| formula | symmetry | system | method | atomic volume [Å3/atom] | experiment |
|---|---|---|---|---|---|
| filled skutterudite LaOs4P12 | Im-3 | - | DFT (PBEsol) | 15.5 | - |
| rock-salt YN | Fm-3m | -4.5% uniaxial strain along [110] | DFT (PBEsol) | 13.9 | unstrained YN (Fm-3m): volume = 14.65 Å³/atom (diffraction) |
| Mg4MnO5 | R-3m | - | MACE-MPA-0 (machine-learned potential) | 10.1 | - |
| B20 CoSi | - | -0.5% biaxial strain parallel to (001) | PET-OMAD-S (machine-learned potential) | 10.5 | - |